First-principles data

Within DFT-LDA, a nanosheet of WHfS$_{3}$Se (remark: doubtful) is found to have a work function of 6.21 eV.

alpha-LiAlO$_{2}$ was studied in DFT (PBEsol) (remark: doubtful), where its hole mass (harmonic mean over directions) equals 1.712 m_e.

L12-ordered Fe$_{3}$Au was studied in DFT-LDA (remark: doubtful), where its mean Fermi velocity equals 3.327 10⁵ m/s.

Within DFT (PBE), BN (F-43m) is found to have a hole mass (harmonic mean over directions) of 0.523 m_e.

Within MACE-MPA-0 (machine-learned potential), VNb2TaO8 (P2/m) (+2% uniaxial strain along [100], other dimensions held) is found to have an energy relative to the unstrained cell of 2.945 meV/atom and a uniaxial stress, positive in tension of 3.827 GPa.

SrLa (Pm-3m) was studied in DFT (PBEsol), where its volume equals 42.0 Å³ per atom.

Zn2SeTe (P-4m2) was studied in DFT (PBEsol), where its lowest optical phonon at the zone centre (negative if imaginary) equals 56.47 cm⁻¹.

Within DFT-LDA, MoN (P63/mmc) is found to have a volume of 9.6 Å³ per atom. Measurements on MoN (P63mc) find a volume of 10.01 Å³/atom (diffraction).

Ni6GaSi (P4/mmm) (-1% uniaxial strain along [110]) was studied in DFT-LDA, where its mean transverse strain equals 0.308 %.

Within DFT (PBE), LiC (Immm) (+3% biaxial strain in the (010) plane) is found to have a volume of 12.6 Å³ per atom. Measurements on unstrained LiC (Immm) find a volume of 11.99 Å³/atom (diffraction).

Within DFT (PBEsol), a nanosheet of C (remark: doubtful) is found to have a work function of 4.31 eV.

Within DFT (PBEsol), GaP (at p = 3 GPa) is found to have a hole mass (harmonic mean over directions) of 0.217 m_e. Experiment gives GaP (cubic, F-43m) at ambient pressure a hole mass of 0.6 m_e.

Within GW (G0W0@PBE), monoclinic ordered Ge$_{0.25}$Si$_{0.75}$O$_{2}$ (No. 10) is found to have a computed smallest direct gap of 6.358 eV.

Within DFT (PBE), Ag2In2Si (Cm) is found to have a density of states within about 0.2 eV of the Fermi level of 0.366 states/eV per atom.

fct PtFe (at p = 6 GPa) was studied in LDA (VWN), where its net moment equals 0.00 μB per atom. As measured, PtFe (P4/mmm) at ambient pressure has a net moment of 1.7 μB/atom.

Within SevenNet-0+D3(BJ) (machine-learned potential), orthorhombic Cu$_{2}$InAlO$_{4}$ (No. 44) (-1% equibiaxial strain in (100)) is found to have an energy relative to the unstrained cell of 2.547 meV/atom and a mean in-plane stress, positive in tension of -3.433 GPa.

Within PBE+U, Ba3NiRhO6 (R-3c) is found to have a net moment of 0.09 μB per atom.

Within DFT (PBE), Pb3S2Se (I4/mmm) (-0.5% biaxial strain in the (001) plane) is found to have a computed smallest direct gap of 0.216 eV.

MnP-type NiSi (+2.4% equibiaxial strain in (001)) was studied in DFT (PBEsol), where its longest distance from Ni to its first shell of neighbours equals 2.692 Å and its strain normal to the (001) plane equals -2.578 %.

Within DFT (PBEsol), SnSi5C6 (C2) (+2.4% biaxial strain in the (100) plane) is found to have a mean electron mass of 0.29 electron masses.

Within DFT (PBE), rhombohedral Na$_{2}$BiSbO$_{6}$ (No. 146) (-0.5% equibiaxial strain in (0001)) (remark: doubtful) is found to have a hole mass (harmonic mean over directions) of 6.782 m_e.

fluorite-type PtGa2 (Fm-3m) was studied in RPBE, where its lowest optical phonon at the zone centre (negative if imaginary) equals 146.1 cm⁻¹.

Cs2Pb2Cl3I3 (Pmm2) (at 0.5 GPa) was studied in DFT (PBE), where its longest distance from I to its first shell of neighbours equals 3.252 Å and its change in volume equals -2.927 %.

Li3SbO4 (Pmn21) was studied in r2SCAN meta-GGA, where its hole mass (harmonic mean over directions) equals 1.273 m_e.